## ordered Ta$_{0.4}$Nb$_{0.6}$N [P$\bar{6}$m2, hexagonal], +0.8% biaxial strain in the (0001) plane
LDA results
remark: doubtful
DOS near E$_F$ (about ±0.2 eV): 0.092 states/eV per atom

## PbSi$_4$C$_5$ [R3m, rhombohedral], -2.4% biaxial strain in the (0001) plane
PET-OMat-S (machine-learned potential) results
atomic volume: 11.4 A^3/atom

## InGaPSb [R3m], -1% biaxial strain in the (0001) plane
PBE results
calculated band gap: 0.00 eV

## cubic PbTiO3 [Pm-3m]
r²SCAN results
atomic volume: 12.2 A^3/atom
expt.: PbTiO3 (P4mm): volume 12.63 Å³/atom (diffraction)

## rock-salt SrTe [Fm-3m], -1% uniaxial strain along [111]
PBE0@PBE results
calculated minimum direct energy gap: 3.997 eV
expt.: unstrained SrTe (Fm-3m): smallest direct gap 3.6 eV (optical spectroscopy)

## Cd$_4$S$_2$SeTe [Pm, monoclinic], at 1.5 GPa
PBEsol results
calculated minimum direct energy gap: 0.247 eV

## PdPt$_3$Ni$_4$Si$_8$ [Pm, monoclinic], at 20 GPa
SCAN results
DOS near E$_F$ (about ±0.4 eV): 0.241 states/eV per atom

## LiBO2 [P21/c], -1.5% biaxial strain in the (001) plane
GLLB-SC results
hole effective mass (harmonic mean over directions): 2.008 m_e

## TiSe2O6 [P21/c]
PBE results
atomic volume: 15.1 A^3/atom
expt.: volume 13.75 Å³/atom (diffraction)

## CuZnSn$_4$O$_{10}$ [Amm2, orthorhombic]
PBEsol+U results
net magnetization: 0.06 Bohr magnetons per atom

## K$_2$TaNbO$_6$ [Fm$\bar{3}$m, cubic]
SCAN results
calculated minimum direct energy gap: 2.120 eV

## CrTaTe4 [P-6m2, No. 187]
LDA (VWN) results
calculated band gap: 0.00 eV

## TaMo$_2$ [Fmmm, orthorhombic]
PET-MAD-S 1.6 (machine-learned potential) results
compression modulus: 174 GPa

## Zr$_3$C$_2$N [P$\bar{3}$1m, trigonal]
r2SCAN+D3(BJ)-ATM results
remark: doubtful: it includes the strain energy of another functional's geometry
ΔE$_f$: -1.22 eV per atom

## Fe$_2$CoPd [P4/mmm, tetragonal]
SevenNet-l3i5 (machine-learned potential) results
remark: doubtful: it relaxed to a cell whose proportions differ from the given one's by over 8%
Hill shear modulus: 60.26 GPa
E$_{VRH}$: 159.2 GPa
elastic stiffness coefficient c$_{11}$: 263.9 GPa
elastic stiffness coefficient c$_{12}$: 36.60 GPa
elastic stiffness coefficient c$_{13}$: 133.9 GPa
elastic stiffness coefficient c$_{33}$: 203.2 GPa

## monoclinic BaBiO$_3$ [C2/m, monoclinic], -2.4% biaxial strain in the (010) plane
MACE-MPA-0 (machine-learned potential) results
strain energy E$_s$: 12.98 meV/atom
direction-averaged in-plane stress σ$_{ip}$ (positive for tension): -5.205 GPa

## GaAlNSb [P3m1, trigonal]
PBEsol results
ΔE$_f$: -0.13 eV per atom

## Pb$_3$ZnS$_4$ [R$\bar{3}$m, rhombohedral]
PBE+D3(BJ) results
remark: without LO-TO splitting
highest optical phonon frequency at Γ: 252 cm^-1

## Mg$_2$SnGeO$_6$ [R3, rhombohedral], -1.6% uniaxial strain along [1-100]
PBEsol results
average electron effective mass: 0.31 m_e

## Ba2ZnWO6 [Fm-3m], -1.2% uniaxial strain along [110]
GLLB-SC results
remark: doubtful
hole effective mass (harmonic mean over directions): 0.931 m_e

## ordered Hf$_{0.25}$Zr$_{0.75}$C [Pm$\bar{3}$m, cubic], -2.4% biaxial strain in the (110) plane
PET-OMat-S (machine-learned potential) results
strain energy E$_s$: 23.44 meV/atom
direction-averaged in-plane stress σ$_{ip}$ (positive for tension): -12.67 GPa

## ordered Hg$_{0.5}$Zn$_{0.5}$Te [R3m, rhombohedral], +3.6% biaxial strain in the (11-20) plane
PBE+D4 results
atomic volume: 33.4 A^3/atom

## Cd$_2$ZnSe$_3$ [I$\bar{4}$m2, tetragonal], +3% biaxial strain in the (001) plane
PBE results
calculated band gap: 0.54 eV
expt.: unstrained Cd2ZnSe3 (alloy, P63mc): band gap 1.99 eV (295 K, photoluminescence)

## perovskite KNiF$_3$
PBEsol results
remark: not the ground state
ΔE$_f$: -2.15 eV per atom